AgMo3O4(PO4)3 (P-1): theory against experiment

Volume. Calculations give 13.23 Å³/atom with r²SCAN+U. Measurements give 13.05 Å³/atom (diffraction).